First-principles data

| formula | space group | system | method | remark | top zone-centre optical mode [1/cm] | experimental value |
|---|---|---|---|---|---|---|
| Cd3 S1 Te2 | Imm2 | - | Stillinger-Weber (force field) | without LO-TO splitting | 350 | - |
| tetragonal germanium(IV) oxide | - | under uniaxial strain of -2% in the [110] direction | r2SCAN+D3(BJ) | without LO-TO splitting | 890 | unstrained GeO2 (rutile-type, P42/mnm): highest zone-centre phonon = 873 cm⁻¹ (300 K, micro-Raman spectroscopy) |
| Al1 Ge1 Te3 | P-31m | - | optPBE-vdW | without LO-TO splitting | 275 | - |
| As2 Ga5 N3 | R3m | - | SOGGA | without LO-TO splitting | 628 | - |
| CsRb3I8 | Cm | - | GGA-PBEsol | without LO-TO splitting | 151 | - |
| Hg3 S2 Se1 | R3m | - | r²SCAN | without LO-TO splitting | 274 | - |
| NiAs-type TiSe | P63/mmc | +2% biaxial strain in the (11-20) plane, other dimensions held | PET-MAD-S 1.6 (machine-learned potential) | without LO-TO splitting | 273 | - |
| Al3 Ga1 Mo4 Zr4 | Amm2 | ε_biax = +2.4% in the (001) plane, all other strains zero | PET-OMat-S (machine-learned potential) | without LO-TO splitting | 335 | - |
| HfSnS2Se2 | Cm | - | r2SCAN+D3(BJ) | without LO-TO splitting | 318 | - |
| D019 MoIr3 | - | under biaxial strain of +1.2% in the (11-20) plane | PET-MAD-S 1.6 (machine-learned potential) | without LO-TO splitting | 190 | - |
| Au1 Ir4 Pd1 Zn6 | I4/mmm | under uniaxial strain of +1% in the [001] direction | r²SCAN | without LO-TO splitting | 236 | - |
| Ag3 Na3 Sb2 | R-3m | - | PET-OMat-S (machine-learned potential) | without LO-TO splitting | 205 | - |
| Co1 Ir1 Ni2 Si2 | P4mm | same cell size and shape as IrPdNi2Si2 | SevenNet-l3i5 (machine-learned potential) | without LO-TO splitting | 452 | - |
| As1 Cu3 Te4 | I-42m | - | r²SCAN | without LO-TO splitting | 193 | - |
| Ag2 Cu3 Zn1 | P4/mmm | - | r²SCAN | without LO-TO splitting | 214 | - |
| Cu1 Ga1 Te4 Zn2 | I-42m | under biaxial strain of -1.6% in the (100) plane | GGA-PBEsol | without LO-TO splitting | 206 | - |
| Br4 V1 Zn1 | C2/m | same cell size and shape as VCdBr4 | rVV10 | without LO-TO splitting | 215 | - |
| B1 In2 N1 P2 | Cm | uniaxially strained by -2.25% along [001], zero transverse strain | HSE | without LO-TO splitting | 964 | - |
| Ga2 Se2 Te1 | I41md | under biaxial strain of -3% in the (110) plane | GGA-PBEsol | without LO-TO splitting | 294 | - |
| Al4 As4 Ga1 P1 | Imm2 | 1.5 GPa | r²SCAN | without LO-TO splitting | 440 | - |
| S1 Sn1 Te1 | P63mc | under uniaxial strain of +2% in the [1-100] direction | LDA | doubtful: it relaxed to a cell whose proportions differ from the given one's by over 8%; without LO-TO splitting | 255 | - |
| MgCdZn2Se4 | P3m1 | - | PET-OMat-S+D3(BJ) (machine-learned potential) | without LO-TO splitting | 314 | - |
| TiIr | Cmmm | +0.75% biaxial strain in the (001) plane | GAM | without LO-TO splitting | 301 | - |
| aluminium monoxycarbide (Al2CO) | R-3m | - | GGA-PBEsol | without LO-TO splitting | 761 | - |
| hafnium disilicide (HfSi2) | P6222 | same cell size and shape as VSi2 | MACE-MPA-0 (machine-learned potential) | without LO-TO splitting | 481 | - |
| Ge1 Li2 Te3 | Imm2 | - | r²SCAN | without LO-TO splitting | 332 | - |
| Mg1 Ti5 | P-6m2 | - | EAM (force field) | without LO-TO splitting | 294 | - |
| Ag1 Pd1 Zn3 | C2/c | 7.5 GPa | GGA-PBEsol | without LO-TO splitting | 240 | - |
| Ag4 S1 Te3 Zr1 | Cm | same cell size and shape as Ag4TiTe3S | HSE | without LO-TO splitting | 370 | - |
| Mg2Pb3S3Se2 | R-3m | - | r²SCAN | without LO-TO splitting | 303 | - |
| Cd3 S1 Te3 Zn1 | Pmm2 | under uniaxial strain of -1% in the [001] direction | Stillinger-Weber (force field) | without LO-TO splitting | 389 | - |
| Al2 In1 N5 Sc2 | I4mm | - | PET-OMAD-S (machine-learned potential) | without LO-TO splitting | 776 | - |